## CdHgIn2Al2O8 [Pm], -1.6% biaxial strain in the (001) plane
AM05 results
strain energy: 4.485 meV per atom
average in-plane stress (tensile positive): -3.671 GPa

## Hf₂CoNi₃Si₄ [C222, orthorhombic], -0.75% biaxial strain parallel to (001)
DFT (PBE) results
a-axis lattice constant: 5.254 Å
b-axis lattice constant: 9.622 Å
cell parameter along the c axis: 5.330 Å
ρ: 8.681 g/cm3
average nearest-neighbour interatomic distance: 2.373 Å
shortest Ni–neighbor distance in the first coordination shell: 2.253 Å

## Hf₃V₂CN₄ [R-3m, rhombohedral]
DFT (PBE) results
remark: doubtful: it includes the strain energy of another functional's geometry
formation energy per atom: -1.35 eV per atom

## Fe₃Sn [Pm-3m, cubic], constrained to the Fe₃Ga lattice
CHGNet 0.3.0 (machine-learned potential) results
v_L (polycrystal): 4.941 km/s
polycrystalline shear wave velocity: 2.233 km/s
Debye temperature from elastic constants: 327.5 K

## ZrSe₂, isolated sheet
DFT (PBEsol) results
conduction band minimum below the vacuum level: 5.20 eV

## MgCdTi₂O₆ [R3, rhombohedral], uniaxial [1-100] strain of +1.2%
SevenNet-l3i5 (machine-learned potential) results
strain energy: 0.965 meV per atom
stress along the uniaxial loading direction (positive for tension): 2.274 GPa

## AuGaSe₂ [C2/m, monoclinic]
DFT (PBE) results
average volume per atom: 20.8 Å³/atom

## CoPtPdNi [P4mm, tetragonal]
EAM (force field) results
average volume per atom: 12.9 Å³/atom

## HfMoCN [P3m1, trigonal]
r2SCAN meta-GGA results
remark: doubtful: it includes the strain energy of another functional's geometry
formation energy per atom: -0.73 eV per atom

## NaCl-type BaSe
PET-OMat-S+D3(BJ) (machine-learned potential) results
average volume per atom: 36.1 Å³/atom
observed: volume 35.94 Å³/atom (diffraction)

## MgCdW2O8 [P2], +2.4% uniaxial strain along [001]
PET-MAD-S 1.6+D3(BJ) (machine-learned potential) results
strain energy: 3.884 meV per atom
stress along the uniaxial loading direction (positive for tension): 4.450 GPa

## HgPbSTe [R3m]
DFT (PBEsol) results
wavenumber of the lowest-lying optical phonon at the Brillouin zone centre (negative if imaginary): 53.48 cm^-1